{"formula": "Ag2BiCs4P", "sg": "Amm2", "case": "neutral Ag monovacancy (V_Ag), 32-atom cell", "xc": "DFT (r2SCAN)", "largest host-atom relaxation distance [Å]": 0.193}
{"formula": "alpha-O4Sr2V(100)", "sg": "I4/mmm", "case": "9.4 Å film", "xc": "DFT (r2SCAN)", "total magnetic moment per atom [μB/atom]": 0.1}
{"formula": "Bi3Ca2In2(001)", "sg": "C2/m", "case": "10.5 Å film", "xc": "DFT (r2SCAN)", "WF [eV]": 4.0}
{"formula": "Ir3Sn4", "case": "(10-11)-oriented film, about 7 Å thick, with Ge for the outermost Sn", "xc": "DFT (PBEsol)", "WF [eV]": 4.8}
{"formula": "In2Pd3Zn(101)", "sg": "P4/mmm", "case": "12.0 Å film", "xc": "DFT (r2SCAN)", "average nearest-neighbor distance ⟨dNN⟩ [Å]": 2.657, "distance between the top and bottom atomic planes of the slab [Å]": 11.19, "shortest interatomic distance d_min [Å]": 2.515}
{"formula": "ZrPtIn", "sg": "F-43m", "case": "(110) surface, 11.2 Å film", "xc": "hybrid DFT (HSE06)", "DOS near EF (about ±0.2 eV) [states/eV per atom]": 0.696}
{"formula": "C2Ga2TaV3(11-20)", "sg": "P3m1", "case": "5.9 Å film", "xc": "DFT (r2SCAN)", "DOS near EF (about ±0.2 eV) [states/eV per atom]": 0.648}
{"formula": "BaPtSiSr(11-20)", "sg": "R3m", "case": "6.4 Å film", "xc": "DFT (PBEsol)", "WF [eV]": 2.8}
{"formula": "Co3Ni", "sg": "P63/mmc", "case": "neutral H interstitial defect (H_i), 24-atom cell", "xc": "DFT (r2SCAN)", "largest host-atom relaxation distance [Å]": 0.042}
{"formula": "BiSbSe2Te", "sg": "P-1", "case": "I substituting for Se (next to 2 Bi and 1 Sb), 1 in 12", "xc": "HSE06+D3(BJ)", "theoretical largest Eg near the Fermi energy [eV]": 0.745, "theoretical energy of the lowest unoccupied state relative to the highest occupied state [eV]": 0.000, "measured": "undoped BiSbSe2Te (tetradymite solid solution, R-3m): band gap 0.3 eV (77 K, scanning tunneling spectroscopy)"}
{"formula": "Ge3Si", "sg": "Pmm2", "case": "(010) surface, 19.5 Å film, hydrogen-capped", "xc": "r²SCAN+D3(BJ)", "ionisation energy [eV]": 4.3}
{"formula": "LaRuSn(001)", "sg": "C2/m", "case": "14.9 Å film", "xc": "DFT (PBEsol)", "DOS near EF (about ±0.2 eV) [states/eV per atom]": 0.537}